When Ba3Au2O6 [Pmmm, orthorhombic] is calculated with HSE06, the calculated smallest direct band-gap energy E_g,dir is 3.57 eV. When Ti(SeO3)2 [P2_1, monoclinic] is calculated with PBEsol, the calculated smallest direct band-gap energy E_g,dir is 2.83 eV. We ran r2SCAN on BaBe2(PO4)2 [C2/c, monoclinic] and found that its calculated smallest direct band-gap energy E_g,dir is 6.24 eV. We ran r2SCAN on NaNbWO6 [R3, rhombohedral] (non-spin-polarized) and found that its calculated smallest direct band-gap energy E_g,dir is 2.85 eV. When Li2BiSeBr3 [R3m, rhombohedral] is calculated with HSE06, the calculated smallest direct band-gap energy E_g,dir is 2.20 eV. When K2Te3 [Pnma, orthorhombic] is calculated with HSE06, the calculated smallest direct band-gap energy E_g,dir is 1.52 eV. We ran HSE06 on Cs2Te3 [Cmc21] and found that its calculated smallest direct band-gap energy E_g,dir is 1.27 eV. Experiment gives MgGa2Se4 (R-3m) a band gap of 2.2 eV (290 K, optical absorption). We ran HSE06 on MgGa2Se4 [R-3m] and found that its calculated smallest direct band-gap energy E_g,dir is 1.26 eV. Measurements on CdSnO3 (R-3) find a band gap of 3.07 eV (ilmenite). We ran HSE06 on rhombohedral CdSnO3 and found that its calculated smallest direct band-gap energy E_g,dir is 2.87 eV and its calculated band gap including spin-orbit coupling is 2.79 eV. We ran HSE06 on LaZnSbO [P4/nmm, tetragonal] and found that its calculated smallest direct band-gap energy E_g,dir is 0.57 eV. We ran HSE06 on KGeBrCl2 [Pna2_1, orthorhombic] and found that its calculated smallest direct band-gap energy E_g,dir is 3.02 eV. We ran HSE06 on CsCd4P3 [P4/mmm] and found that its calculated smallest direct band-gap energy E_g,dir is 1.20 eV. Experimentally, SiO2 (P42/mnm) has an optical gap of 8.75 eV (single crystal, 290 K, optical absorption threshold). When SiO2 [I-42d, tetragonal] is calculated with HSE06, the calculated smallest direct band-gap energy E_g,dir is 7.83 eV. We ran HSE06 on SrMg2N2 [P-3m1, trigonal] and found that its calculated smallest direct band-gap energy E_g,dir is 2.96 eV. When Na2HgI4 [P-4m2, tetragonal] is calculated with HSE06, the calculated smallest direct band-gap energy E_g,dir is 2.46 eV, the density is 4.45 g/cm^3 and the decomposition energy (negative if stable) is 26 meV atom⁻¹. When Li3LaSbP [P2/m, monoclinic] is calculated with r2SCAN, the calculated smallest direct band-gap energy E_g,dir is 0.59 eV.